{"compound": "CaNd3Te4", "space_group": "I4/mmm", "method": "r2SCAN meta-GGA", "E_f [eV per atom]": -1.72}
{"compound": "SrLaZrTaO4N2", "space_group": "No. 4", "method": "r2SCAN meta-GGA", "E_f [eV per atom]": -2.88}
{"compound": "Cu3ZnTe4", "space_group": "No. 121", "method": "r2SCAN meta-GGA", "E_f [eV per atom]": -0.16}
{"compound": "MgAl2S4", "space_group": "Imma", "method": "r2SCAN meta-GGA", "E_f [eV per atom]": -1.36}
{"compound": "ThTeSe2", "space_group": "No. 11", "method": "vdW-DF-cx", "E_f [eV per atom]": -1.26}
{"compound": "Mg5Al16O3", "space_group": "No. 107", "method": "r2SCAN meta-GGA", "E_f [eV per atom]": -0.67}
{"compound": "Y2VO4(PO4)", "space_group": "No. 119", "method": "r2SCAN meta-GGA", "E_f [eV per atom]": -3.30}
{"compound": "Ni11GaGe6O24", "space_group": "P-3m1", "method": "r2SCAN meta-GGA", "E_f [eV per atom]": -1.50}
{"compound": "Na2Li2B2O5", "space_group": "No. 63", "method": "r2SCAN meta-GGA", "E_f [eV per atom]": -2.39}
{"compound": "CaRh2As2", "space_group": "No. 139", "method": "revTPSS", "E_f [eV per atom]": -0.75}
{"compound": "HfGeAs", "space_group": "No. 129", "method": "r2SCAN meta-GGA", "E_f [eV per atom]": -0.71}
{"compound": "Hf2Ti3NbN6", "space_group": "No. 12", "method": "r2SCAN meta-GGA", "E_f [eV per atom]": -1.78}
{"compound": "GaAl3O6", "space_group": "R-3", "method": "r2SCANh", "E_f [eV per atom]": -3.02}
{"compound": "C29H4", "space_group": "No. 2", "method": "r2SCAN meta-GGA", "E_f [eV per atom]": -0.01}
{"compound": "Co2AlB2", "space_group": "I4/mmm", "method": "r2SCAN meta-GGA", "E_f [eV per atom]": -0.20}
{"compound": "RhGa3", "space_group": "No. 136", "experimental value": "formation enthalpy -179.6 kJ/mol (powder, high-temperature direct synthesis calorimetry)", "method": "r2SCAN meta-GGA", "E_f [eV per atom]": -0.43}
{"compound": "CaB2C4", "space_group": "No. 40", "method": "r2SCAN meta-GGA", "E_f [eV per atom]": -0.32}
{"compound": "Re4Os2Ir", "space_group": "Cmcm", "method": "r2SCAN meta-GGA", "E_f [eV per atom]": -0.17}
{"compound": "CuHgZnBr5", "space_group": "No. 21", "method": "r2SCAN+rVV10", "E_f [eV per atom]": -0.64}
{"compound": "K3Y2ScS6", "space_group": "No. 12", "method": "r2SCAN meta-GGA", "E_f [eV per atom]": -2.13}
{"compound": "Ru2Ga2Ge6Te3", "space_group": "P-6m2", "method": "r2SCAN meta-GGA", "E_f [eV per atom]": -0.06}
{"compound": "TiPdSn", "space_group": "No. 115", "method": "DFT (PBEsol)", "E_f [eV per atom]": -0.58}
{"compound": "PrYTe2", "space_group": "No. 166", "method": "r2SCAN+rVV10", "E_f [eV per atom]": -1.63}
{"compound": "Cu2Ge2Te3", "space_group": "No. 166", "method": "r2SCAN meta-GGA", "E_f [eV per atom]": 0.03}
{"compound": "NaLiYScSeS3", "space_group": "R3m", "method": "r2SCAN meta-GGA", "E_f [eV per atom]": -2.02}
{"compound": "Hg3TaW2S6", "space_group": "No. 38", "method": "r2SCAN+rVV10", "E_f [eV per atom]": -0.74}
{"compound": "LiCa3Y4Ir16", "space_group": "P-43m", "method": "r2SCAN meta-GGA", "E_f [eV per atom]": -0.68}
{"compound": "TiWO5", "space_group": "No. 38", "system": "NM calculation", "method": "HSE06 hybrid DFT", "E_f [eV per atom]": -2.46}
{"compound": "K3Sr2P", "space_group": "No. 129", "method": "r2SCAN meta-GGA", "E_f [eV per atom]": -0.39}
{"compound": "Si7Se12S2", "space_group": "No. 72", "method": "HSE06 hybrid DFT", "E_f [eV per atom]": -0.57}
{"compound": "Hf3GeN", "space_group": "Cmcm", "method": "r2SCAN meta-GGA", "E_f [eV per atom]": -1.22}
{"compound": "Bi3Mn4InO14", "space_group": "No. 155", "method": "r2SCAN+U", "E_f [eV per atom]": -1.69}